Computed values

compound, space group, system, observed, theory, remark, result
U-Ni-Cd-Sn compound U₂NiCdSn₂, P6̄m2, -, -, SOGGA11, -, average DOS within approximately ±0.2 eV of the Fermi level 1.631 states/eV per atom; maximum spin magnetic moment on a single atom 0.000 μ_B
CsZnP, P-6m2, -, -, HSE06 hybrid DFT, -, mean atomic volume 29 A^3/atom
NiTa₂Cl₁₂ (nickel tantalum chloride), P1̄, -, -, r2SCAN+rVV10, -, crystallographic density Dx 4.011 g/cc; average distance from each atom to its closest neighbor 2.335 Å; a 6.015 Å; lattice constant b 6.496 Å; lattice parameter c 10.59 Å; mean distance between the Cl site and its first-shell neighbors 2.382 Å
TiCoCuAl, F-43m, -, -, r2SCAN meta-GGA, -, mean atomic volume 13 A^3/atom
Co5Zn3, Cmmm, -, -, PBEsol+SOC, -, average DOS within approximately ±0.2 eV of the Fermi level 1.351 states/eV per atom; maximum spin magnetic moment on a single atom 1.585 μ_B; magnitude of the largest atomic orbital magnetic moment 0.090 μ_B
Ga₆PAs₅, C2, uniaxially strained by +1% along [100], -, DFT-LDA, -, effective mass of electrons 0.02 m_e
AgCu₂AsTe₃S, Cm, -, -, r2SCAN meta-GGA, -, ⟨d⟩ from the Te site to its 4 NNs 2.643 Å
Sr4PbO5, I4/mmm, -, -, SevenNet-l3i5 (machine-learned potential), -, elastic tensor component C44 43.66 GPa; ν_VRH 0.250; polycrystalline longitudinal sound velocity 4.927 km/s; polycrystalline transverse sound velocity 2.844 km/s; θD from the mean sound velocity 360.3 K
Ti-Co-Ni-Al compound Ti₄CoNiAl₅, Pm, -3% (010) biaxial strain, -, CHGNet 0.3.0 (machine-learned potential), -, strain energy Es 9.772 meV/atom; average in-plane stress (σxx + σyy)/2 (tensile > 0) -2.959 GPa
InAl₅P₂As₄, P3m1, -0.5% (0001) biaxial strain, -, GFN1-xTB (tight binding), -, mean atomic volume 22 A^3/atom
Ni-Pd-In compound Ni₄Pd₃In₃, P2/m, -, -, MACE-MPA-0 (machine-learned potential), -, mean atomic volume 16 A^3/atom
Hg₂Zn₅S₇ (mercury zinc sulfide), I4̄m2, -3% (001) biaxial strain, -, r2SCAN meta-GGA, -, mean atomic volume 21 A^3/atom
Y-Bi compound YBi, Pm3̄m, -, -, DFT (PBEsol), without LO-TO splitting, highest phonon wavenumber at q = 0 (without LO–TO splitting) 98 cm⁻¹
Zr-Cu-In-Ga compound Zr₁₀Cu₄InGa, Cmmm, at p = 15 GPa, -, DFT (PBEsol), -, mean atomic volume 17 A^3/atom
MgZnSe₂ (magnesium zinc selenide), R3m, -, -, DFT (PBEsol), -, theoretical min. direct gap 1.581 eV
BaSrAg2AsSb, Imm2, -, -, DFT (PBEsol), -, average DOS within approximately ±0.4 eV of the Fermi level 0.152 states/eV per atom
COTe, R3m, uniaxially strained by -1% along [112̄0], -, HSE06+D3, -, lattice parameter c 6.311 Å; crystallographic density Dx 2.868 g/cc; average distance from each atom to its closest neighbor 1.413 Å; distance from carbon to the closest atom in its first coordination shell 1.156 Å; maximum first-shell bond length around carbon 1.156 Å; average transverse strain 0.201 %
Rh4AgCu, Amm2, -, -, r2SCAN+rVV10, doubtful: it includes the strain energy of another functional's geometry, heat of formation 0.2 eV per atom
Sn₄SbAs₂, Fmm2, -, -, DFT (PBEsol), -, theoretical band gap 0.0 eV
Sb₂Se₂Te, R3̄m, -, Sb2Se2Te (R3m): volume 28.79 Å³/atom (diffraction), r2SCAN+D4, -, mean atomic volume 29 A^3/atom
Ag-Co-Al compound Ag₂CoAl₃, P3m1, -, -, r2SCAN meta-GGA, -, mean atomic volume 15 A^3/atom
HfSn₂PtS₈ (hafnium tin platinum sulfide), P3m1, -, -, DFT-LDA, -, onset energy of strong light absorption (abs. coeff. 10/μm) 1.722 eV; R(589 nm) 40.00 %; refractive index at 589 nm 4.025; extinction coefficient κ (λ = 589 nm) 1.257; refractive index at 193 nm 2.565; extinction coefficient κ (λ = 193 nm) 2.221
Hf-Pd-Ag compound Hf₂Pd₃Ag, P4mm, -, -, DFT (PBEsol), -, heat of formation -0.7 eV per atom
Na₂CdSiS₄, I4̄2m, -, -, r2SCAN meta-GGA, -, heat of formation -1.0 eV per atom